Computed values

GaZr3N (Cmcm) by HSE06 -> cell volume per atom 17 Å³ per atom
MgSiS3 (R-3) by WC (remark: doubtful: it includes the strain energy of another functional's geometry) -> enthalpy of formation -0.9 eV atom⁻¹
Rh3Sc (Pm-3m), using the TaRh3 cell parameters by r2SCAN+SOC -> theoretical band-gap energy 0.0 eV
Al3AgCo2 (P4/mmm) by vdW-DF2 -> theoretical band-gap energy 0.0 eV
CrB2 (P63/mmc) by rSCAN -> theoretical band-gap energy 0.0 eV; vs measured: CrB2 (P6/mmm): band gap 0 eV (a metal, no gap)
Pd7Mn (Fm-3m) by r2SCAN (remark: not the ground state; without LO-TO splitting) -> maximum zone-center phonon frequency (no LO-TO splitting) 230 cm^-1
InIrTiSr (F-43m) by PBEsol -> enthalpy of formation 0.0 eV atom⁻¹
orthorhombic ZnSiN2 (Pna21), +5.4% shear deformation between [001] and [100] by HSE06+BSE -> refractive index at 589 nm including excitonic effects 2.305; vs measured: ZnSiN2 (Pna21): refractive index 2.179 (film, at 676.4 nm, in the basal plane, TE min guided mode, assumed to be n_x)